DFT results

When Bi₂FeGaO₆ in P1 is calculated with r²SCAN, the atomic volume is 13.3 A^3/atom.
When Ta2ReOs in Fm-3m is calculated with r²SCAN, the atomic volume is 16.0 A^3/atom.
In the lab, Hg2Ru2O7 (Fd-3m) shows a volume of 12.06 Å³/atom (293 K, diffraction). When Hg2Ru2O7 in Fd-3m is calculated with r²SCAN, the atomic volume is 12.2 A^3/atom.
We ran r²SCAN+U on O3-NaCoO2 in R-3m (no spin) and found that its atomic volume is 9.3 A^3/atom.
We ran r²SCAN on Ca₄Rh₇Bi₆ in Im-3m and found that its atomic volume is 21.1 A^3/atom.
When In₂SnBi₂ in C2/m (non-spin-polarized) is calculated with r²SCAN+rVV10, the atomic volume is 29.6 A^3/atom.
We ran r²SCAN on La12Co6Al in Im-3 and found that its atomic volume is 27.6 A^3/atom.
We ran r²SCAN on Nd2Fe15Al2 in R-3m and found that its atomic volume is 14.4 A^3/atom.
We ran r²SCAN on MnRh₄In₃ in P4/mmm and found that its atomic volume is 15.9 A^3/atom.
We ran r²SCAN on Eu₂CoRu₃Ge₄ in P-4m2 and found that its atomic volume is 18.0 A^3/atom.
When CaLaCrMoO₆ in Pc is calculated with r²SCAN+U, the atomic volume is 12.0 A^3/atom.
Measurements on PrOs2 (Fd-3m) find a volume of 18.75 Å³/atom (diffraction). We ran r²SCAN on PrOs2 in Fd-3m and found that its atomic volume is 19.0 A^3/atom.
Experimentally, MgSb2O6 (P42/mnm) has a volume of 10.97 Å³/atom (diffraction). When MgSb₂O₆ in Pbcn is calculated with HSE, the atomic volume is 11.3 A^3/atom.
We ran r²SCAN on Pt₅In₂Al in Pbam and found that its atomic volume is 16.2 A^3/atom.
When HfNb₂H₄ in I4₁/a is calculated with r²SCAN, the atomic volume is 9.6 A^3/atom.
We ran SCAN on La₃YO₆ in R-3 and found that its atomic volume is 17.4 A^3/atom.
When LiAlTiO₄ in Imma is calculated with r²SCAN, the atomic volume is 9.8 A^3/atom.
In the lab, Ba3(BO3)P (P63/mmc) shows a volume of 22.13 Å³/atom (diffraction). We ran r²SCAN on Ba₃(BO₃)P in P6₃/mmc and found that its atomic volume is 22.4 A^3/atom.
When Y12Al3O5 in Ia-3d is calculated with r²SCAN, the atomic volume is 22.7 A^3/atom.
As measured, GeTe (Fm-3m) has a volume of 27.27 Å³/atom (diffraction). When alpha-GeTe in R3m is calculated with r²SCAN+rVV10, the atomic volume is 27.2 A^3/atom.
When CuGaSnSe₄ in I-4 is calculated with r²SCAN+rVV10, the atomic volume is 24.5 A^3/atom.
When InP (F-43m) is measured, the volume is 25.03 Å³/atom (diffraction). When zinc blende InP in F-43m is calculated with r²SCAN, the atomic volume is 25.8 A^3/atom.
We ran r²SCAN+rVV10 on Pt5InP in P4/mmm and found that its atomic volume is 15.6 A^3/atom.
Experimentally, CdO (Fm-3m) has a volume of 12.94 Å³/atom (diffraction). We ran HSE on rock salt CdO and found that its atomic volume is 13.0 A^3/atom.